DFT results

compound; space group; case; experiment; theory; remark; result
Hf2SnSiO8; I-4m2, no. 119; -3% isotropic strain within the (001) plane; -; LAK; -; mean electron effective mass 0.58 m_e
PbZnTe2; I4/mcm; -; -; PET-MAD-S 1.6 (machine-learned potential); -; formation energy -0.4 eV/atom
CuAu-ordered Ga2PAs; P-4m2, no. 115; +0.5% isotropic strain within the (001) plane; -; DFT-PBE; -; volume 22 Å³/atom
WMoO6; P4mm, no. 99; -1% isotropic strain within the (001) plane; -; MACE-MPA-0 (machine-learned potential); -; volume 14 Å³/atom
WMoS4; P-6m2, no. 187; in the unit cell of WMoSe4; -; rVV10; -; "mean distance to the nearest neighbour 2.476 Å; mean distance from the S site to its 3 nearest neighbours 2.476 Å"
VHf7Si8; Pmmm, no. 47; -; -; MS2; doubtful: it includes the strain energy of another functional's geometry; formation energy -0.3 eV/atom
CuAuSn8; C222, no. 21; -; -; DFT (r2SCAN); -; volume 25 Å³/atom
HfSiN2O; P2_1, no. 4; in the unit cell of GeSiN2O; -; DFT-PBE; -; "lowest optical phonon at the zone centre (negative if imaginary) 94.88 cm⁻¹; mean electronic relative permittivity 4.458; long-wavelength refractive index (mean over directions) 2.111"
WS2; P6_3/mmc, no. 194; +1.5% isotropic strain within the (0001) plane; -; PBE+D3(BJ); -; "energy relative to the unstrained cell 6.976 meV/atom; mean in-plane stress, positive in tension 4.303 GPa"
Zr4WC5; R-3m, no. 166; +2% isotropic strain within the (0001) plane; -; DFT (r2SCAN); -; strain normal to the (0001) plane -1.148 %
PbSiCSn; P3m1; on the lattice of GeSiCSn; -; MS2; -; theoretical band gap 0.0 eV
HfZrO4; P-4m2; at 12 GPa; -; GW (G0W0@PBE); -; theoretical smallest direct gap 6.055 eV
GeSi3; P3m1, no. 156; (10-10) biaxial strain, ε∥ = +2%, ε⊥ = 0; -; PBEsol0; -; theoretical band gap 1.5 eV
SnSi3Ge4; P3m1; -; -; DFT-PBEsol; -; volume 23 Å³/atom
B2NP; Cm, no. 8; uniaxial strain ε = +2.4% along [001]; -; PBE+D3; -; "energy relative to the unstrained cell 7.035 meV/atom; uniaxial stress, positive in tension 9.757 GPa"
Zr2NiZnGe2; Immm; -2.4% biaxial strain in the (010) plane, other dimensions held; -; PET-MAD-S 1.6 (machine-learned potential); -; "energy relative to the unstrained cell 19.21 meV/atom; mean in-plane stress, positive in tension -8.242 GPa"
ScGaN2; R-3m, no. 166; -0.5% isotropic strain within the (0001) plane; -; DFT (LDA); -; "energy relative to the unstrained cell 0.856 meV/atom; mean in-plane stress, positive in tension -2.748 GPa"
wurtzite SiGe; P6_3mc, no. 186; +2.4% isotropic strain within the (0001) plane; -; DFT (r2SCAN); -; volume 22 Å³/atom
PdS2; Pa-3, no. 205; in the unit cell of PdSe2; -; DFT (LDA); -; density of states within about 0.4 eV of the Fermi level 0.590 states/eV per atom
Sc4InN5; C2/m, no. 12; (001) biaxial strain, ε∥ = +2%, ε⊥ = 0; -; DFT-PBEsol; -; "hole mass (harmonic mean over directions) 0.538 m_e; energy relative to the unstrained cell 13.17 meV/atom; mean in-plane stress, positive in tension 9.039 GPa"
MgZnTe2; Cm, no. 8; -; -; PBE+D3; -; theoretical band gap 1.4 eV
β-Ti; -; -; -; DFT-PBE; -; "density of states within about 0.2 eV of the Fermi level 2.150 states/eV per atom; mean Fermi velocity 3.117 10⁵ m/s"
Zr3VO8; Pm-3m, no. 221; at p = 2 GPa; -; DFT-PBEsol; -; "density of states within about 0.4 eV of the Fermi level 0.212 states/eV per atom; spin polarisation near the Fermi level 99.78 %; largest spin moment on one atom 0.915 μB"
LiTl; Fd-3m, no. 227; -; LiTl (Pm-3m): volume = 20.27 Å³/atom (diffraction); PET-MAD-S 1.6 (machine-learned potential); -; volume 22 Å³/atom
Ga2SeS; -; freestanding sheet; -; DFT (r2SCAN); doubtful; electron affinity 3.5 eV
Pt3PdSi2; Amm2, no. 38; -; -; DFT (r2SCAN); -; volume 15 Å³/atom
Y2Sc3AlN6; C2/m, no. 12; -; -; DFT-PBE; -; theoretical band gap 0.2 eV
ZrCl4; P2/c; -; -; PBE0; -; theoretical band gap 5.6 eV
Sc5BN6; P3m1; -; -; SevenNet-0 (machine-learned potential); -; formation energy -1.4 eV/atom
Cu6GaSn; Pmm2, no. 25; +1.6% isotropic strain within the (001) plane; -; DFT (r2SCAN); doubtful: the k-mesh, or the interpolation on it, may be too coarse; density of states within about 0.2 eV of the Fermi level 0.288 states/eV per atom
La2Zr2O7; Fd-3m, no. 227; uniaxial strain ε = -0.5% along [111]; unstrained La2Zr2O7 (Fd-3m): volume = 14.35 Å³/atom (diffraction); PET-OMat-S (machine-learned potential); -; volume 15 Å³/atom
InGaTe2; I222; -1.5% biaxial strain in the (001) plane; -; PET-MAD-S 1.6 (machine-learned potential); -; "energy relative to the unstrained cell 2.101 meV/atom; mean in-plane stress, positive in tension -0.736 GPa"